Simulation summary

GGA-PBE run on C3Si7 [Imm2, no. 44] (remark: doubtful: it includes the strain energy of another functional's geometry) finished: E_form = 0.2 eV atom⁻¹
DFT-LDA run on LiPtCdGa [F-43m] finished: E_form = -0.5 eV atom⁻¹
rev-vdW-DF2 run on Ga4N3Bi [P-4m2, no. 115] (remark: doubtful: it includes the strain energy of another functional's geometry) finished: E_form = -0.2 eV atom⁻¹
SevenNet-l3i5 (machine-learned potential) run on Ba2ZrPbO6 [P4/mmm, no. 123] finished: E_form = -2.5 eV atom⁻¹
GGA-PBE run on Ti2GaSeS2 [C2, no. 5] (remark: doubtful: it includes the strain energy of another functional's geometry) finished: E_form = -0.8 eV atom⁻¹
DFT-LDA run on YInGa2Al2N6 [Cm, no. 8] finished: E_form = -1.1 eV atom⁻¹
PET-OMat-S (machine-learned potential) run on W3TaSi8 [Immm, no. 71] finished: E_form = -0.3 eV atom⁻¹
PBE+U run on EuY3Pd4Ge4 [Pmmn] finished: E_form = -0.9 eV atom⁻¹
PET-OMat-S (machine-learned potential) run on Mg2CuGe [F-43m, no. 216] finished: E_form = 0.1 eV atom⁻¹
r²SCAN run on rutile germanium(IV) oxide [P42/mnm, no. 136], relaxed from the rutile structure (remark: doubtful: it includes the strain energy of another functional's geometry) finished: E_form = -1.8 eV atom⁻¹; vs experiment: formation enthalpy -580.1 kJ/mol (298.15 K)
GGA-PBE run on Cd5S4Se [R3m, no. 160] (remark: doubtful: it includes the strain energy of another functional's geometry) finished: E_form = -0.7 eV atom⁻¹
revTPSS run on SrAl2TiO6 [P4/mmm, no. 123] (remark: doubtful: it includes the strain energy of another functional's geometry) finished: E_form = -2.7 eV atom⁻¹